Formula; Symmetry; Case; Theory; Remark; Result; observed
HgZnSe2; P63mc; -; r2SCAN+SOC; -; volume per atom 25.8 Å3/atom; -
PtNi2RuAl2; P4mm; -; DFT (r2SCAN); -; D(E) averaged from about 0.2 eV below to about 0.2 eV above EF 0.867 states/eV per atom; -
C3Ge2Si5; Cm; uniaxial strain ∥ [001]: +1.2%; DFT (PBEsol); doubtful; E_strain 1.564 meV/atom; -
MnCrOS; Pm; -; DFT (PBE); -; formation energy from the elements -0.90 eV per atom; -
B2 AuMn; -; -; DFT (PBE); -; "calculated density 12.79 g/cm³; mean NN distance 2.769 Å; a-axis lattice constant 3.198 Å; ⟨dNN⟩ (Au site, 8-fold coordination) 2.769 Å"; a = 3.255 Å (β, CsCl type)
high-temperature clinoenstatite (MgSiO3); C2/c; +0.75% biaxial strain in the (001) plane; DFT (PBE); -; me* 0.43 mₑ; -
MnSbTe3; C2/m; -; r2SCAN+rVV10; doubtful; D(E) averaged from about 0.2 eV below to about 0.2 eV above EF 0.238 states/eV per atom; -
BiFe3GaY; P-6m2; under uniaxial strain of +3% in the [1-100] direction, other dimensions fixed; DFT (PBEsol); -; calculated bandgap energy 0.00 eV; -
BaY2Zr; P-6m2; uniaxial strain ∥ [1-100]: -1%; DFT (PBEsol); -; mean strain normal to the load axis 0.288 %; -
hexagonal InGaO3; P63/mmc; +1% biaxial strain in the (0001) plane; DFT (PBEsol); -; calculated bandgap energy 1.40 eV; unstrained InGaO3 (β-Ga2O3 type, C2/m): band gap = 3.3 eV (approximate)
CaO6SrZr2; I-42m; -; DFT (PBE); -; calculated Eg^dir 3.855 eV; -
KF; Fm-3m; -; DFT (PBEsol); -; "calculated density 2.565 g/cm³; mean NN distance 2.659 Å; a-axis lattice constant 5.318 Å; ⟨dNN⟩ (K site, 6-fold coordination) 2.659 Å"; density = 2.48 g/cm³ (carobbiite), a = 5.344 Å (NaCl structure, 298 K)
In2O3; R-3; +3.6% shear, axes [0001] and [11-20]; DFT (PBEsol); -; "E_strain 2.585 meV/atom; shearing stress 1.721 GPa"; -
SeZn; R3m; +1.5% (0001) biaxial strain; MACE-MPA-0 (machine-learned potential); -; volume per atom 24.3 Å3/atom; unstrained SeZn (F-43m): volume = 22.55 Å³/atom (diffraction)
Cd2Te3Zn; P6_3mc; -; HSE06@PBE; -; calculated bandgap energy 1.29 eV; -
BaF2HfO2; R3m; external pressure of 3 GPa; HSE06@PBE; -; calculated Eg^dir 6.459 eV; -
InMn2NaTe4; I-42m; -; DFT (r2SCAN); doubtful; direction-averaged hole mass mh (harmonic mean) 1.666 mₑ; -
AgCoEu2; P4/mmm; -; PET-OMat-S (machine-learned potential); without LO-TO splitting; highest-frequency Γ mode without LO–TO splitting 126 cm^-1; -
Zr2Ti3; R-3m; -; EAM (force field); -; "GH 23.09 GPa; E_VRH 64.56 GPa; C11 171.8 GPa; C12 84.41 GPa; C13 59.61 GPa; C33 199.2 GPa"; -
ordered Sn0.75Si0.25; P-4m2; -; DFT (PBEsol); -; formation energy from the elements 0.10 eV per atom; -
ordered GaP0.5As0.5; Pmn2_1; -1% (001) biaxial strain; LDA+SOC; -; direction-averaged hole mass mh (harmonic mean) 0.132 mₑ; -
Hf2O8SiSn; I-4m2; -; DFT (r2SCAN); -; me* 0.58 mₑ; -
hexagonal Mg2Ni; -; -; LAK; doubtful: it includes the strain energy of another functional's geometry; formation energy from the elements -0.07 eV per atom; formation enthalpy = -51.9 kJ/mol
ReS3SeW; P3m1; -; DFT (LDA); doubtful: it includes the strain energy of another functional's geometry; formation energy from the elements -0.65 eV per atom; -